First-principles data

hexagonal titanium copper nitride (Ti2CuN) (space group P63/mmc)
functional: r²SCAN+rVV10
computed energy band gap: 0.00 eV

La3SbSe3 (space group P213)
functional: HSEsol
V/N: 27.3 Å3/atom

trigonal Nb3SeBr7 (space group P3m1)
functional: r²SCAN+rVV10
magnetic moment per atom: 0.00 μB per atom

orthorhombic lanthanum manganese silicide (LaMn3Si2) (space group Imma)
functional: GGA-PBE
ΔHf: -0.36 eV/atom

Tl2VBr4F2 (space group I4/mmm)
functional: r²SCAN
maximum hopping amplitude t_max of the frontier d bands: 0.035 eV
energy spread of the frontier d-orbital levels: 0.00 eV
frontier d bandwidth Wd: 0.58 eV
dimensionality of the strong-hopping network: 3

antiperovskite K3OCl
functional: r²SCAN
V/N: 27.1 Å3/atom

cubic cadmium rhodium selenide (CdRh2Se4) (space group Fd-3m)
functional: r²SCAN
ΔHf: -0.58 eV/atom

trigonal Rb3Mg4Sb5O18 (space group P321)
functional: r²SCAN+rVV10
compression modulus: 57 GPa

orthorhombic hafnium zirconium beryllium nitride (Hf2ZrBeN) (space group Cmcm)
functional: r²SCAN
crystal density: 10.02 g/cm³
energy relative to the most stable decomposition products: 4 meV/atom
cohesive energy: 6.31 eV/atom
total density of states (TDOS) at EF: 0.69 per eV per atom

orthorhombic niobium vanadium boride (NbVB8) (space group Pmmm)
functional: GGA-PBE
crystal density: 4.48 g/cm³
energy relative to the most stable decomposition products: 262 meV/atom
cohesive energy: 6.42 eV/atom
total density of states (TDOS) at EF: 0.33 per eV per atom

hexagonal LuRu3SiB (space group P6/mmm)
functional: r²SCAN
magnetic moment per atom: 0.00 μB per atom

tetragonal lanthanum tin selenide (La3SnSe3) (space group I4/mmm)
functional: r²SCAN+rVV10
crystal density: 6.43 g/cm³
energy relative to the most stable decomposition products: -5 meV/atom
cohesive energy: 5.45 eV/atom
total density of states (TDOS) at EF: 0.30 per eV per atom

orthorhombic thulium chromium oxide (TmCrO3) (space group Pnma)
functional: r²SCAN+U
remark: 4f moments left out
maximum local magnetic moment: 2.37 Bohr magnetons
μ0M: 0.00 T
FM stabilisation energy against the most favourable competing order: -20 meV per magnetic atom
experiment: ordered moment = 2.58 μB (for Cr, 4.2 K)

hexagonal BaLa2Zn3Sn3 intermetallic (space group P63/mmc)
functional: r²SCAN
maximum local magnetic moment: 0.05 Bohr magnetons
μ0M: 0.02 T
unsigned degree of spin polarisation at EF: 20 %

trigonal AgSbCl (space group P-3m1)
functional: r²SCAN+rVV10
V/N: 28.3 Å3/atom

rhombohedral potassium zirconium selenide (KZrSe2) (space group R-3m)
functional: HSE
magnetic moment per atom: 0.00 μB per atom

LaBiTe3 (space group R-3m)
functional: r²SCAN+rVV10
magnetic moment per atom: 0.00 μB per atom

KDy2NiO5 (space group C2/m)
functional: r²SCAN+U
remark: 4f moments left out
maximum local magnetic moment: 1.53 Bohr magnetons
μ0M: 0.10 T
FM stabilisation energy against the most favourable competing order: 2 meV per magnetic atom

In3SeBr7 (space group P3m1)
functional: HSE
computed direct band gap: 3.15 eV

Ta2VRu3 (space group P2/m)
functional: GGA-PBE
maximum local magnetic moment: 1.00 Bohr magnetons
μ0M: 0.16 T
unsigned degree of spin polarisation at EF: 9 %
FM stabilisation energy against the most favourable competing order: 0.6 meV per magnetic atom

tetragonal UIr2Be2 intermetallic (space group I4/mmm)
functional: r²SCAN
FM stabilisation energy against the most favourable competing order: -24 meV per magnetic atom

RbZn4As3 (space group P4/mmm), gap: HSE06, wavelength: 589, thickness: 500
functional: an independent-particle absorption spectrum (r²SCAN, shifted to HSE06's gap)
computed optical absorption edge minus bandgap: 1.04 eV
variation of the optical absorption onset with polarisation: 0.15 eV
absorption coefficient at 589 nm: 4.31 per μm
maximum theoretical power conversion efficiency (PCE) of a solar absorber layer 500 nm thick: 11.2 %
refractive index at 589 nm: 3.76
optical birefringence at 589 nm: 0.172

monoclinic EuNBr (space group C2/m)
functional: r²SCAN
crystal density: 5.77 g/cm³
cohesive energy: 4.30 eV/atom

tetragonal Ni2Au7Ga3 intermetallic (space group P4/mmm)
functional: r²SCAN
compression modulus: 155 GPa

Cs2S (space group Fm-3m)
functional: GGA-PBE
V/N: 46.3 Å3/atom
experiment: Cs2S (Pnma): volume = 39.93 Å³/atom (diffraction)

rhombohedral zirconium tin chloride (ZrSnCl6) (space group R-3)
functional: r²SCAN
crystal density: 3.13 g/cm³
energy relative to the most stable decomposition products: 20 meV/atom
cohesive energy: 3.82 eV/atom

triclinic manganese fluoride (Mn12F23) (space group P1)
functional: r²SCAN+U+rVV10
ΔHf: -2.86 eV/atom

triclinic Li3Fe3Te2O12 (space group P1)
functional: r²SCAN+U
ΔHf: -1.67 eV/atom

OsGe (space group P213), no spin
functional: r²SCAN
V/N: 14.7 Å3/atom

cubic zinc telluride (ZnTe) (space group F-43m)
functional: GGA-PBEsol
V/N: 27.9 Å3/atom
experiment: volume = 28.08 Å³/atom (diffraction)

trigonal Ag2SiF6 (space group P-3m1)
functional: r²SCAN
crystal density: 5.57 g/cm³
energy relative to the most stable decomposition products: -78 meV/atom
cohesive energy: 4.20 eV/atom

trigonal rubidium magnesium nickel bromide (Rb2MgNiBr6) (space group P-3m1)
functional: r²SCAN+rVV10
V/N: 28.7 Å3/atom